Simulation summary

1. Al3CuIrMo3 in P3m1, No. 156: r2SCAN mean atomic volume 15.6 Å^3/atom
2. AlAgTi in P63/mmc, No. 194: PBEsol+SOC N(E) within ~0.2 eV of EF 0.967 states/eV per atom
3. InAl5AsSb5 in P3m1, at 3 GPa: r2SCAN softest optical mode frequency at q = 0 (negative if unstable) 31.17 cm⁻¹
4. GaAl2Zn6V3 in C2/m, No. 12: PBEsol N(E) within ~0.4 eV of EF 0.407 states/eV per atom, G_VRH 87.64 GPa, Hill Young's modulus EH 216.1 GPa, highest Γ-point phonon frequency of the simulation cell 354.4 cm⁻¹, mixing energy relative to VZn2Ga and VZn2Al in the P4/mmm structure 0.694 meV per atom, Poisson's ratio (Hill) 0.233
5. rocksalt GaTe: revTPSS mean atomic volume 24.6 Å^3/atom [expt.: GaTe (C2/m): volume = 29.94 Å³/atom (diffraction)]
6. YSi2Ge2 in P-3m1, No. 164: r2SCAN N(E) within ~0.2 eV of EF 0.498 states/eV per atom, direction-averaged ωp 6.199 eV, free-carrier plasma energy in the ab plane 6.670 eV, intraband plasma energy for polarisation parallel to the c axis 5.129 eV, product of resistivity and electron mean free path, averaged over directions 10.78 10⁻¹⁶ Ω m², bulk resistivity × MFP, basal plane 9.487 10⁻¹⁶ Ω m²
7. Ag4NaBr5 in I4/mmm, No. 139, +0.8% biaxial strain parallel to (001): MACE-MPA-0 (machine-learned potential) (remark: without LO-TO splitting) highest phonon wavenumber at q = 0 (without LO–TO splitting) 143 cm⁻¹
8. LiTaPtCd in F-43m: HSE12s calculated band-gap energy 1.27 eV
9. Au2Ta3 in I4/mmm, No. 139: SevenNet-l3i5 (machine-learned potential) G_VRH 37.59 GPa, Hill Young's modulus EH 105.5 GPa, elastic stiffness constant C11 222.4 GPa, elastic stiffness constant C12 178.5 GPa, elastic stiffness constant C13 160.0 GPa, elastic stiffness constant C33 207.5 GPa
10. gamma-MoC, +3% biaxial strain parallel to (10-10): WC N(E) within ~0.2 eV of EF 0.231 states/eV per atom, average Fermi velocity 5.123 10⁵ m/s
11. CdBeO2 in I-42d, No. 122, at p = 6 GPa: r2SCAN (remark: without LO-TO splitting) highest phonon wavenumber at q = 0 (without LO–TO splitting) 747 cm⁻¹
12. KIrS2 in P-3m1, on the lattice of KIrSe2: PBEsol0 calculated band-gap energy 2.90 eV
13. D0c AlPt3: r2SCAN N(E) within ~0.4 eV of EF 0.479 states/eV per atom
14. Ag2MgGeS4 in I-42m, No. 121: PBEsol (remark: doubtful) static εr 9.4
15. hcp Ru, uniaxial ε_[0001] = +3%, ε⊥ = 0: r2SCAN (remark: without LO-TO splitting) highest phonon wavenumber at q = 0 (without LO–TO splitting) 209 cm⁻¹
16. Mg3Zn2O5 in R-3m, at 4 GPa: r2SCAN calculated band-gap energy 3.79 eV
17. zincblende MgSe: LDA average electronic part of the relative permittivity 4.819, long-wavelength index of refraction (isotropic average) 2.195, birefringence n∥ − n⊥ relative to the optic axis 0.000 [expt.: MgSe (phase not stated): refractive index = 2.44 (at 589 nm); MgSe (rock-salt, Fm-3m): electronic permittivity = 5.95]
18. Mg3ZnSi2O8 in R-3m: PBEsol mean atomic volume 9.5 Å^3/atom
19. Mg2SrTeO6 in R-3, No. 148, at p = 5 GPa: PET-OMat-S+D3(BJ) (machine-learned potential) mean atomic volume 12.4 Å^3/atom
20. CoW in P4/mmm, No. 123: SG4 bulk resistivity × MFP, basal plane 7.264 10⁻¹⁶ Ω m², (ρλ)_c 8.887 10⁻¹⁶ Ω m²
21. YCaC4 in Cmmm, No. 65: HSE06 N(E) within ~0.2 eV of EF 0.130 states/eV per atom
22. SrCaTe2 in R-3m: PBEsol (remark: without LO-TO splitting) highest phonon wavenumber at q = 0 (without LO–TO splitting) 195 cm⁻¹
23. Mg5ZnO6 in P-3m1, at 5 GPa: PBEsol+D3 calculated lowest direct band-gap energy E_dir 3.775 eV
24. W2TiTa in Fm-3m, No. 225: optB88-vdW elastic stiffness constant C44 60.20 GPa, Poisson's ratio (Hill) 0.378, longitudinal sound velocity vl (polycrystalline) 4.469 km/s, polycrystalline shear wave velocity 1.980 km/s, θD^el 261.2 K
25. MoNaCl6 in R-3, No. 148: r2SCAN+SOC N(E) within ~0.2 eV of EF 0.581 states/eV per atom, largest atomic spin magnetic moment 0.941 μB, maximum on-site orbital magnetic moment (absolute value) 0.189 μB
26. VPdPt2 in P4/mmm: r2SCAN N(E) within ~0.4 eV of EF 0.901 states/eV per atom, spin polarization around the Fermi energy 59.89 %, highest Γ-point phonon frequency of the simulation cell 231.5 cm⁻¹, largest atomic spin magnetic moment 1.717 μB, mixing energy relative to VPt3 and VPd3 in the Pm-3m structure -19.68 meV per atom
27. Zr3C2Si in P63/mmc, No. 194: PBEsol (remark: without LO-TO splitting) highest phonon wavenumber at q = 0 (without LO–TO splitting) 609 cm⁻¹
28. GaPt2CdBa in I-4m2, No. 119: r2SCAN mean atomic volume 22.6 Å^3/atom
29. ZnCa2Ba in P4/mmm, No. 123: HSE06 mean atomic volume 39.0 Å^3/atom
30. Ru3TaGe2 in P4/mmm, No. 123, +0.8% [001] uniaxial strain: PBEsol (remark: without LO-TO splitting) highest phonon wavenumber at q = 0 (without LO–TO splitting) 255 cm⁻¹
31. VGdO4 in P2/c, No. 13, with the lattice vectors of GdTaO4: PBEsol magnetic moment 1.17 μB per atom
32. Zn2Mg2La in I4/mmm, No. 139: PET-MAD-S 1.6 (machine-learned potential) softest optical mode frequency at q = 0 (negative if unstable) 96.46 cm⁻¹